half-Heusler ScNiSb in F-43m, No. 216 was studied in r²SCAN+rVV10, where its calculated band gap E$_{g}$ equals 0.36 eV. Experiment gives it a band gap of 0.38 eV (Arrhenius fit of resistivity).

cesium iron oxide (Cs$_{3}$FeO$_{3}$) in P2$_{1}$/c, No. 14 was studied in HSE06 hybrid DFT, where its calculated band gap E$_{g}$ equals 3.32 eV.

Within DD-r²SCANH with spin-orbit coupling, TlGaSe2 in I4/mcm is found to have a calculated band gap E$_{g}$ of 1.03 eV. Experimentally, TlGaSe2 (monoclinic, C2/c) has a band gap of 1.95 eV (indirect).

Within GW (G₀W₀@HSE06), PbSb$_{2}$Te$_{4}$ in R-3m, No. 166 (start: HSE06) is found to have a calculated band gap E$_{g}$ of 0.48 eV.